Task: estimate the HSE result for Rb4SeTe3 (space group Pm, monoclinic) (constrained to the Cs4Te3Se lattice).
Answer: onset of strong absorption (10 per μm) 2.284 eV, reflectance at 589 nm 19.22 %, refractive index at 589 nm 2.557, extinction coefficient at 589 nm 0.092, refractive index at 193 nm 1.701 and extinction coefficient at 193 nm 1.521

Task: estimate the GGA-PBEsol result for BeMg2SeTe2 (space group Cm, monoclinic).
Answer: mean electron mass 0.22 m_e

Task: estimate the PBEsol+U+D3(BJ)-ATM result for the gadolinium uranium oxide Gd6UO12 (space group R-3, rhombohedral).
Answer: largest spin moment on one atom 6.826 μB

Q: What does r²SCAN give for Cu5PdNi2 intermetallic (space group I4/mmm, tetragonal)?
A: The energy of formation is 0.00 eV/atom.

Experimentally, IrO2 (P42/mnm) has a volume of 10.68 Å³/atom (diffraction).
Q: What does HSE give for IrO2 (iridium dioxide) (space group Pa-3, cubic)?
A: The volume is 9.5 Å³/atom.

Q: What does SevenNet-0 (machine-learned potential) give for Fe3Pd3Ni2 intermetallic (space group Pmmm, orthorhombic)?
A: The energy of formation is 0.00 eV/atom.

Q: What does GGA-PBEsol give for Ru6Co intermetallic (space group R-3m, rhombohedral) (at a pressure of 1.5 GPa)?
A: The lattice constant a is 4.172 Å, the lattice constant c is 19.06 Å, the density is 11.54 g/cm³, the mean distance to the nearest neighbour is 2.448 Å and the mean distance from the Ru site to its 8 nearest neighbours is 2.601 Å.

Q: What does SevenNet-l3i5 (machine-learned potential) give for the potassium zirconium tantalum oxide K2ZrTaO6 (space group Fm-3m, cubic) (biaxially strained by +2.25% in the (001) plane)?
A: The volume is 14.6 Å³/atom.

Q: What does r²SCAN give for Al6Co2IrRh2Ru (space group Fmm2, orthorhombic)?
A: The density is 8.537 g/cm³, the mean distance to the nearest neighbour is 2.510 Å, the lattice constant a is 5.870 Å, the lattice constant b is 11.74 Å and the lattice constant c is 17.59 Å.

Task: estimate the HSE result for AgAu3Sn intermetallic (space group C2/c, monoclinic).
Answer: energy of formation -0.06 eV/atom

Task: estimate the r²SCAN result for CrVCo4Al2 intermetallic (space group R-3m, rhombohedral) (remark: doubtful: it includes the strain energy of another functional's geometry).
Answer: energy of formation -0.36 eV/atom

Q: What does r2SCAN+rVV10 give for Bi2GaSbTe6 (space group Pm, monoclinic)?
A: The density is 6.998 g/cm³, the mean distance to the nearest neighbour is 2.932 Å, the lattice constant a is 7.423 Å, the lattice constant b is 4.243 Å, the lattice constant c is 10.58 Å and the β of the conventional cell is 101.8 °.

Task: estimate the HSE result for Ni3CuAl2 (space group P3m1).
Answer: density of states within about 0.2 eV of the Fermi level 0.404 states/eV per atom, shear modulus (Hill average) 53.38 GPa, Young's modulus (Hill average) 142.8 GPa, elastic constant C11 219.4 GPa, elastic constant C12 102.9 GPa and elastic constant C13 97.54 GPa

Task: estimate the GGA-PBEsol result for the lithium tantalum oxide Li7TaO6 (space group R3, rhombohedral).
Answer: hole mass (harmonic mean over directions) 1.146 m_e

Q: What does r²SCAN give for Cd2Mg2S3Se (space group R3m, rhombohedral)?
A: The energy of formation is -1.18 eV/atom.

As measured, HfIr3 (Pm-3m) has a bulk modulus of 297.9 GPa (sound velocity).
Task: estimate the HSE result for L12 HfIr3.
Answer: bulk modulus 308 GPa

Task: estimate the GGA-PBEsol result for the lithium copper zirconium telluride LiCu3ZrTe4 (space group P-43m, cubic) (sheared by +3.6% between the [001] and [110] axes).
Answer: onset of strong absorption (10 per μm) 1.973 eV, reflectance at 589 nm 40.18 %, refractive index at 589 nm 4.293, extinction coefficient at 589 nm 0.830, refractive index at 193 nm 2.051 and extinction coefficient at 193 nm 2.035

Q: What does r²SCAN give for Mn3Cu2Ag3 intermetallic (space group Immm, orthorhombic)?
A: The density of states within about 0.2 eV of the Fermi level is 0.445 states/eV per atom, the spin polarisation near the Fermi level is -35.49 % and the largest spin moment on one atom is 4.133 μB.

Q: What does HSE06+D3 give for Sr3Bi2S6 (space group R-3m)?
A: The calculated band gap is 1.97 eV.

Q: What does MS-PBEl give for La3N3P2Pt2 (space group I4/mmm, tetragonal)?
A: The density of states within about 0.2 eV of the Fermi level is 0.309 states/eV per atom.

Task: estimate the GGA-PBEsol result for the yttrium scandium oxide Y3ScO6 (space group R-3, rhombohedral) (+4.5% [0001] uniaxial strain).
Answer: energy relative to the unstrained cell 11.12 meV/atom and uniaxial stress, positive in tension 6.049 GPa

Q: What does rVV10 give for C4Cl3CoO4Pb (space group R3, rhombohedral)?
A: The calculated smallest direct gap is 1.508 eV.

In experiments on unstrained AgGaS2 (I-42d), the band gap is 2.62 eV (298 K).
Task: estimate the PBEsol+D3 result for AgGaS2 (silver thiogallate) (space group R-3m, rhombohedral) (sheared by +0.75% between the [11-20] and [1-100] axes).
Answer: calculated smallest direct gap 1.213 eV

Task: estimate the PBEsol+DMFT result for the molybdenum manganese gallium selenide Mo4MnGaSe8 (space group F-43m, cubic) (biaxially strained by -3% in the (111) plane).
Answer: calculated band gap 0.00 eV

Q: What does r²SCAN give for the lead zinc sulfide Pb3Zn5S8 (space group P3m1, trigonal) (constrained to the Pb3Cd5S8 lattice)?
A: The mean distance to the nearest neighbour is 2.569 Å and the mean distance from the Zn site to its 4 nearest neighbours is 2.494 Å.

Task: estimate the HSE result for Nb10W intermetallic (space group C2/m, monoclinic).
Answer: calculated band gap 0.00 eV

Task: estimate the GGA-PBEsol result for Ag2BaSSe3Ti (space group Cm, monoclinic).
Answer: volume 25.3 Å³/atom

Task: estimate the PET-OMat-S (machine-learned potential) result for Co5Cu intermetallic (space group P2/m, monoclinic).
Answer: lowest optical phonon at the zone centre (negative if imaginary) 105.9 cm⁻¹

Task: estimate the HSE result for Bi2O5S (space group P1, triclinic).
Answer: energy of formation -1.24 eV/atom

Task: estimate the vdW-DF-cx result for CsSnPBr6 (space group P312).
Answer: mean electron mass 0.77 m_e

Task: estimate the HSE result for LuO4Sb (space group I41/amd, tetragonal) (constrained to the LuVO4 lattice) (remark: doubtful: two programs disagree under PBEsol).
Answer: mean distance from the Sb site to its 4 nearest neighbours 1.831 Å

Task: estimate the HSE result for ScPdGa intermetallic (space group P-6m2, hexagonal) (remark: doubtful: it includes the strain energy of another functional's geometry).
Answer: energy of formation -0.94 eV/atom